Computed values

MoN3W2 (R3), biaxial ε_∥ = +0.8%, (0001) plane | GGA-PBEsol | unit-cell parameter a 5.063 angstrom | unit-cell edge length c 18.90 angstrom | density 12.01 g/cm3 | mean nearest-neighbour (NN) spacing 1.978 angstrom | minimum first-shell distance around W 1.974 angstrom | longest W bond length in the first coordination shell 2.067 angstrom
Na4ZrCO6 (C2), +3% biaxial strain in the (010) plane | GGA-PBE | unit-cell parameter a 11.47 angstrom | cell parameter along the b axis 5.797 angstrom | unit-cell edge length c 6.494 angstrom | density 2.676 g/cm3 | mean nearest-neighbour (NN) spacing 1.843 angstrom | minimum first-shell distance around Na 2.252 angstrom
Fe (I4/mmm) | GGA-PBE | unit-cell parameter a 2.428 angstrom | unit-cell edge length c 3.702 angstrom | density 8.501 g/cm3 | mean nearest-neighbour (NN) spacing 2.428 angstrom; vs measured: Fe (bc cubic, Im-3m): density 7.86 g/cm³ (293 K)
TaW (P2/m) | r²SCAN | unit-cell parameter a 2.814 angstrom | cell parameter along the b axis 4.565 angstrom | unit-cell edge length c 10.50 angstrom | density 18.02 g/cm3 | mean nearest-neighbour (NN) spacing 2.750 angstrom | β (conventional cell) 94.60 degrees
C2GeSi (R3m), pressurized to 4.5 GPa | PBE+D3(BJ) | unit-cell parameter a 3.131 angstrom | unit-cell edge length c 16.24 angstrom | density 4.505 g/cm3 | mean nearest-neighbour (NN) spacing 1.895 angstrom | minimum first-shell distance around Ge 1.932 angstrom | longest Ge bond length in the first coordination shell 1.932 angstrom
AlGa3P4 (Cm), biaxial ε_∥ = +3%, (001) plane | GGA-PBE | unit-cell parameter a 14.89 angstrom | cell parameter along the b axis 4.003 angstrom | unit-cell edge length c 6.685 angstrom | density 3.439 g/cm3 | mean nearest-neighbour (NN) spacing 2.399 angstrom | minimum first-shell distance around P 2.378 angstrom
BiKMg (P4/nmm) | r²SCAN | unit-cell parameter a 4.899 angstrom | unit-cell edge length c 8.394 angstrom | density 4.491 g/cm3 | mean nearest-neighbour (NN) spacing 3.217 angstrom; vs measured: a = 4.881, c = 8.377 Å (295 K, powder X-ray diffraction)
Ga4As3Bi (Pmm2) | r²SCAN | unit-cell parameter a 4.120 angstrom | cell parameter along the b axis 8.260 angstrom | unit-cell edge length c 5.837 angstrom | density 5.957 g/cm3 | mean nearest-neighbour (NN) spacing 2.493 angstrom | minimum first-shell distance around As 2.445 angstrom
HgSSeZn (P3m1), pressurized to 1.5 GPa | r²SCAN | unit-cell parameter a 4.052 angstrom | unit-cell edge length c 6.697 angstrom | density 6.575 g/cm3 | mean nearest-neighbour (NN) spacing 2.405 angstrom
SeSnTe (P3m1), -1.5% uniaxial strain parallel to [1-100] | PBE+D3(BJ) | unit-cell parameter a 4.072 angstrom | unit-cell edge length c 5.601 angstrom | density 6.661 g/cm3 | mean nearest-neighbour (NN) spacing 2.880 angstrom | minimum first-shell distance around Te 2.963 angstrom | longest Te bond length in the first coordination shell 3.257 angstrom
Ge9Si (R3m), -1% uniaxial strain along [11-20] | LDA | unit-cell parameter a 3.955 angstrom | unit-cell edge length c 48.47 angstrom | density 5.205 g/cm3 | mean nearest-neighbour (NN) spacing 2.408 angstrom | minimum first-shell distance around Si 2.381 angstrom | longest Si bond length in the first coordination shell 2.408 angstrom
MnN2Si (Cm), -3% uniaxial strain parallel to [001] | GGA-PBEsol | unit-cell parameter a 4.961 angstrom | cell parameter along the b axis 2.848 angstrom | unit-cell edge length c 5.264 angstrom | density 4.959 g/cm3 | mean nearest-neighbour (NN) spacing 1.762 angstrom | minimum first-shell distance around Si 1.690 angstrom; vs measured: unstrained MnN2Si (β-NaFeO2 type, Pna21): density 4.22 g/cm³ (directly measured, not X-ray)